First-principles data

formula  space group  case  functional  result  experiment
MgBe₂H₆  No. 21  -  HSE06  computed direct band gap 5.88 eV; mass density 0.90 g/cc  -
rock-salt MnO  Fm-3m  transition: Néel  r2SCAN fit to orders  θCW (fit to energies of magnetic configurations) -670 K; spin-wave bandwidth (total-energy mapping method) 43 meV; magnon velocity from energy mapping 16.4 km s⁻¹  Curie-Weiss temperature -610 K (fcc)
EuZrP₂  No. 166  -  r2SCAN  magnetization M 0.0 Bohr magnetons per atom  -
Cs₄CuCl₅  No. 115  -  r2SCAN+rVV10  V/N 31 A^3/atom  -
AgF₂  No. 136  -  r2SCAN  magnetization M 0.0 Bohr magnetons per atom  -
Cs₅TlTe₂S  No. 38  -  HSE06  computed Eg 2.2 eV  -
FeCrO₄  No. 7  -  r2SCAN+U  formation energy from the elements -1.7 eV atom⁻¹  -
LaCoSn  Pnma  no spin  PBE  formation energy from the elements -0.4 eV atom⁻¹  -
NaNi2CoO6  C2/m  -  r2SCAN+rVV10  G 59 GPa; modulus of elasticity 148 GPa  -
Co(OH)Cl  No. 186  -  r2SCAN+rVV10  maximum local magnetic moment 2.56 μ_B; magnetisation μ0M 0.71 T; E(lowest non-FM order) − E(FM) 10 meV per magnetic atom  -
Mn₃ScO₆  No. 1  -  r2SCAN+U+rVV10  maximum local magnetic moment 3.34 μ_B; magnetisation μ0M 0.00 T; E(lowest non-FM order) − E(FM) -16 meV per magnetic atom  -
SrCoOSe  No. 186  -  r2SCAN+rVV10  computed Eg 1.3 eV  -
CrBr₂  No. 88  -  a study of an altermagnet's splitting in HSE06 (with r2SCAN+U+rVV10's k-mesh correction)  HSE06 mean altermagnetic band splitting 0.050 eV  -
AgInP2Se6  P-31c  -  HSE06  computed Eg 1.4 eV  -
MoTe₂  No. 11  -  r2SCAN+D4  formation energy from the elements -0.3 eV atom⁻¹  formation enthalpy -84 kJ/mol (powder, 298.15 K, quoted from O'Hare and Hope)
LiAl₅P₄Te₂  No. 26  -  r2SCAN  computed direct band gap 1.08 eV  -
YSc₆NI₁₂  No. 148  -  r2SCAN+rVV10  formation energy from the elements -1.4 eV atom⁻¹  -
CrGeTe₃  No. 148  -  r2SCAN+rVV10  maximum local magnetic moment 3.20 μ_B; magnetisation μ0M 0.25 T; E(lowest non-FM order) − E(FM) 2 meV per magnetic atom  ordered moment 3 μB (layered van der Waals crystal, ferromagnetic, single crystal, for Cr, 10 K, magnetization), saturation moment per atom 0.6 μB (layered van der Waals honeycomb, single crystal, 2 K, isothermal magnetization)
NiSe₆Cl₂  No. 2  -  r2SCAN+rVV10  computed Eg 1.0 eV  -
Cs₄SnCl₆  No. 167  -  r2SCAN+rVV10  mass density 3.56 g/cc; energy above the convex hull of competing phases 10 meV per atom; E_coh 3.36 eV atom⁻¹  -
MoReCl7  P21/c  -  r2SCAN+U+rVV10  mass density 4.02 g/cc  -
Y3MnAu5  R-3  -  r2SCAN  formation energy from the elements -0.8 eV atom⁻¹  -
KVMoO₆  No. 62  -  G0W0 with the Bethe-Salpeter equation (from r2SCAN)  computed optical gap E_opt from G_0W_0 plus the Bethe-Salpeter equation 3.49 eV; lowest G₀W₀-BSE excitation energy at Q = 0 3.49 eV; computed Eb of the optical-gap exciton 1.18 eV  -
Sn₂IF₃  No. 63  -  r2SCAN+rVV10  incompressibility 25 GPa  -
defect chalcopyrite HgGa2S4  I-4  -  r2SCAN  computed direct band gap 2.05 eV  smallest direct gap 2.85 eV (single crystal, 300 K, approximate, onset of direct transitions, Schottky barrier photosensitivity spectrum)
Ti₂Br  No. 164  -  rev-vdW-DF2  computed Eg 0.0 eV  -
PbHfF7  Pm  -  r2SCAN  V/N 16 A^3/atom  -
cubic double perovskite Ba₂CaOsO₆  -  -  r2SCAN  mass density 6.82 g/cc; E_coh 5.65 eV atom⁻¹; density of states at the Fermi level 0.52 per eV per atom  -
Sr2Mg(BO3)2  C2/m  -  HSE06  computed Eg 6.6 eV  optical gap 7.21 eV (single crystal, UV cut-off edge in transmission)
LaCu₂  No. 191  -  PBE  formation energy from the elements -0.2 eV atom⁻¹  -
YCuTe2  R3m  -  r2SCAN  mass density 5.83 g/cc; E_coh 4.19 eV atom⁻¹  -
NiO  Fm-3m  start: HSE06  spin-polarised G0W0@HSE06  separation between the conduction band edge and the lowest unoccupied d level in G₀W₀ starting from HSE06 0.55 eV  -